{"formula": "TiS2", "sg": "Pbca", "xc": "GFN1-xTB (tight binding)", "volume [Å3/atom]": 16.6, "expt.": "TiS2 (C2/m): volume = 39.12 Å³/atom (diffraction)"}
{"formula": "Sb2S2Se", "sg": "R-3m", "xc": "rev-vdW-DF2", "volume [Å3/atom]": 25.6}
{"formula": "NiCuAl", "sg": "Cmcm", "xc": "DFT (PBEsol)", "density of states within about 0.2 eV of the Fermi energy [states/eV per atom]": 0.289, "isotropic shear modulus μ (Hill approximation) [GPa]": 62.05, "E_Hill [GPa]": 165.9, "Poisson's ratio (Voigt–Reuss–Hill average)": 0.337, "longitudinal wave velocity of the polycrystalline aggregate [km s⁻¹]": 5.957, "transverse sound velocity v_t of the polycrystalline aggregate [km s⁻¹]": 2.955}
{"formula": "Ni3Sn-type Ti3In", "xc": "DFT (PBEsol)", "volume [Å3/atom]": 17.5}